Simulation summary

compound  symmetry  system  theory  result  experiment
B33 ZrNi (010) surface  No. 63  10.0 Å thick film  EAM (force field)  surface energy 2.03 J/m2  -
Nb3Ir  Pm-3n  Pd substituting for Ir, 1 in 8  DFT (r2SCAN)  mean density of states in a window of roughly ±0.4 eV centred on EF 0.708 states/eV per atom  -
S1 Se1 W1  -  neutral antisite S on the W sublattice in a sheet, 36-atom supercell, elemental reference states  PET-OMat-S (machine-learned potential)  formation energy E_f 5.65 eV  -
trigonal ordered Zr0.5Ti0.5S2  No. 164  -  PBE+D3(BJ)  unit cell dimension a 3.510 Å; cell length c 11.24 Å  -
rhombohedral Mg1 Pb1 Se1 Te1  No. 160  -  DFT (r2SCAN)  unit cell dimension a 4.243 Å; cell length c 21.32 Å; ρ 6.563 g/cm^3; avg. NN distance rNN 2.937 Å; min. internuclear distance 2.777 Å  -
monoclinic Sr2ZnWO6 (010) surface  -  5.7 Å thick film  PET-OMAD-S (machine-learned potential)  surface energy 0.93 J/m2  -
tetragonal C1 N1 Ti2 (110) surface  No. 123  8.5 Å thick film  DFT (PBEsol)  mean density of states in a window of roughly ±0.2 eV centred on EF 0.260 states/eV per atom  -
rhombohedral Bi1 Li2 Nb1 O6 (11-20) surface  No. 148  10.5 Å thick film  DFT (PBE)  ionization energy 7.12 eV  -
trigonal ordered W0.5Mo0.5Al5  No. 149  neutral antisite W on the Al sublattice (site 5 of 5), 36-atom supercell  DFT (PBE)  mean density of states in a window of roughly ±0.4 eV centred on EF 0.263 states/eV per atom  -
monoclinic ordered Ge0.5Si0.5P  No. 8  -  DFT (PBEsol)  formation enthalpy -0.08 eV per atom  -
alpha-Al2O3 (10-11) surface  -  6.0 Å thick film  HSE06@PBE  computed smallest direct gap 6.622 eV  bulk Al2O3 (α, R-3c): band gap 8.8 eV (direct)
ferroelectric LiNbO3 (11-20) surface  No. 161  5.1 Å thick film  HSE06@PBE  computed smallest direct gap 5.501 eV  bulk LiNbO3 (R3c): smallest direct gap 4.12 eV (optical absorption)